{"formula": "ilmenite-type calcium stannate", "case": "substitutional phosphorus impurity at the oxygen site, 1 in 24", "xc": "LDA", "net spin moment of the cell [μB]": 1, "largest spin moment on one atom [μB]": 0.328}
{"formula": "monoclinic GaAl₂B₃N₆", "sg": "Pm, No. 6", "case": "neutral antisite boron on the aluminum sublattice (site 1 of 2), 24-atom cell, from the pure elements", "xc": "PBEsol", "formation energy [eV]": 0.8}
{"formula": "trigonal LaPbSbO₆(112̄0) surface", "sg": "P312, No. 149", "case": "8.2 Å film", "xc": "HLE16", "ionization potential [eV]": 8.4}
{"formula": "rhombohedral Ca₂RhPt₃ intermetallic", "sg": "R3̄m, No. 166", "xc": "r2SCAN", "density of states within about 0.4 eV of the Fermi level [states/eV per atom]": 0.485}
{"formula": "tetragonal ScAl₃As₄S₁₆", "sg": "I4̄, No. 82", "xc": "r2SCAN+D3(BJ)-ATM", "electron effective mass [m_e]": 0.70}
{"formula": "cubic cadmium oxide(001) surface", "sg": "Pm3̄n, No. 223", "case": "11.4 Å film", "xc": "PBEsol", "surface energy [J/m2]": 0.9, "experiment": "CdO (Fm-3m): mean surface energy 0.5 J/m² (rough surface enthalpy from heat of dissolution of powder, heat of solution calorimetry)"}
{"formula": "ordered inverse spinel zinc orthotitanate", "case": "substitutional scandium impurity at the titanium site, 1 in 4", "xc": "r2SCAN", "lattice constant a [Å]": 5.998, "lattice constant c [Å]": 8.478, "mean distance from the doped site to its 6 nearest neighbours [Å]": 2.090, "change in volume per atom [%]": 1.116}
{"formula": "cubic MoIr₇ intermetallic", "sg": "Fm3̄m, No. 225", "case": "substitutional nickel impurity at the iridium site (next to 10 Ir and 2 Mo), 1 in 28", "xc": "r2SCAN", "density of states within about 0.4 eV of the Fermi level [states/eV per atom]": 0.790}
{"formula": "Ta2VRu5", "sg": "Pbam", "xc": "PBEsol", "calculated band gap [eV]": 0.0}
{"formula": "monoclinic lithium nickel oxide (Li₂NiO₃)", "sg": "C2/m, No. 12", "case": "(010) slab, 12.6 Å film", "xc": "r2SCAN", "remark": "doubtful", "electron affinity [eV]": 5.7}
{"formula": "BaMgAu₂Zn intermetallic", "case": "thin (100)-oriented layer, about 9 Å thick, with Cd for the outermost Au", "xc": "r2SCAN", "density of states within about 0.2 eV of the Fermi level [states/eV per atom]": 0.639}
{"formula": "IrCuAl2", "sg": "Cmme", "case": "neutral Al-on-Cu antisite, 32-atom cell, from the pure elements", "xc": "PBEsol", "formation energy [eV]": 1.4}
{"formula": "trigonal barium titanium selenide(112̄0) surface", "sg": "P3m1, No. 156", "case": "6.8 Å film", "xc": "PBEsol", "calculated smallest direct gap [eV]": 1.296, "experiment": "bulk BaTiSe3 (P31c): band gap 0.2 eV (lowest absorption edge in polarised infrared transmission)"}
{"formula": "chalcopyrite copper gallium telluride", "sg": "I4̄2d, No. 122", "case": "substitutional vanadium impurity at the copper site, 1 in 10", "xc": "HSEsol", "remark": "doubtful", "calculated widest gap near the Fermi level [eV]": 0.680, "experiment": "undoped CuGaTe2 (chalcopyrite, I-42d): band gap 1.23 eV"}
{"formula": "monoclinic titanium platinum silicide (Ti₃PtSi₄)", "sg": "Pm, No. 6", "case": "neutral platinum vacancy, 32-atom cell", "xc": "vdW-DF", "density of states within about 0.4 eV of the Fermi level [states/eV per atom]": 0.601}
{"formula": "cubic strontium calcium silicide (SrCaSi)", "sg": "F4̄3m, No. 216", "case": "neutral antisite calcium on the strontium sublattice, 24-atom cell", "xc": "LDA", "calculated widest gap near the Fermi level [eV]": 0.398, "calculated gap between filled and empty levels [eV]": 0.398}
{"formula": "SrAg2Te2", "sg": "P-3m1", "case": "neutral Sr interstitial, 45-atom cell, from the pure elements", "xc": "HSE06", "remark": "doubtful: it includes the strain energy of another functional's geometry", "formation energy [eV]": 1.3}
{"formula": "hexagonal Ru₇Rh₂Pt intermetallic", "sg": "P6̄m2, No. 187", "xc": "PBEsol", "elastic constant C33 [GPa]": 611.2, "elastic constant C44 [GPa]": 125.2, "Poisson's ratio (Hill average)": 0.287}
{"formula": "tetragonal YNi₂Al₂ intermetallic", "sg": "I4/mmm, No. 139", "case": "(100) slab, 7.9 Å film", "xc": "HSE12s+SOC", "calculated band gap [eV]": 0.0}
{"formula": "K2LiAgSe2", "sg": "P-4m2", "xc": "PET-MAD-S 1.6 (machine-learned potential)", "volume [Å³/atom]": 26}
{"formula": "monoclinic zirconium molybdenum tungsten silicide (Zr₄Mo₃WSi₄)", "sg": "C2/m, No. 12", "xc": "PBEsol", "formation energy [eV/atom]": -0.7}
{"formula": "FeCo3Al2", "sg": "P4/mmm", "case": "Cu substituting for Co (8-fold site), 1 in 12", "xc": "HSE06", "largest spin moment on one atom [μB]": 3.254}
{"formula": "MgPd4As2", "sg": "P1", "case": "neutral As vacancy (site 4 of 4), 28-atom cell", "xc": "r2SCAN", "mean outward shift of the defect site's first shell of neighbours [Å]": 0.011, "largest shift of a host atom [Å]": 0.409}
{"formula": "trigonal Pt₇Ag₂ intermetallic", "sg": "P3̄1m, No. 162", "case": "(0001) slab, 20.7 Å film", "xc": "PBEsol", "work function [eV]": 5.8}
{"formula": "orthorhombic Ti₅Pt₃ intermetallic", "sg": "Cmmm, No. 65", "xc": "EAM (force field)", "elastic Debye temperature [K]": 228.2}
{"formula": "Ni7GeSb2P2", "sg": "I4/mmm", "xc": "PBEsol", "remark": "doubtful: it relaxed to a cell whose proportions differ from the given one's by over 8%", "density of states within about 0.4 eV of the Fermi level [states/eV per atom]": 0.433}
{"formula": "tetragonal Ti₃Ni₅ intermetallic", "sg": "P4/mmm, No. 123", "case": "(110) slab, 4.3 Å film", "xc": "r2SCAN+rVV10", "surface energy [J/m2]": 2.2}
{"formula": "tetragonal magnesium acetylide", "sg": "P4₂/mnm, No. 136", "case": "substitutional rhodium impurity at the magnesium site, 1 in 16", "xc": "r2SCAN+rVV10", "net spin moment of the cell [μB]": 1, "largest spin moment on one atom [μB]": 0.702}
{"formula": "tetragonal strontium tin phosphide (Sr₄SnP)", "sg": "P4/mmm, No. 123", "case": "(101) slab, 17.4 Å film", "xc": "PBEsol", "surface energy [J/m2]": 0.4}
{"formula": "triclinic K₂WO₃S", "sg": "P1̄, No. 2", "case": "substitutional phosphorus impurity at the sulfur site, 1 in 4", "xc": "r2SCAN", "net spin moment of the cell [μB]": 1, "largest spin moment on one atom [μB]": 0.431}
{"formula": "tetragonal strontium bismuth oxide (Sr₄Bi₂O)", "sg": "I4mm, No. 107", "xc": "HSE06", "calculated smallest direct gap [eV]": 1.638}
{"formula": "Ti2CrCo", "sg": "Fm-3m", "xc": "r2SCAN", "remark": "doubtful", "elastic Debye temperature [K]": 428.1}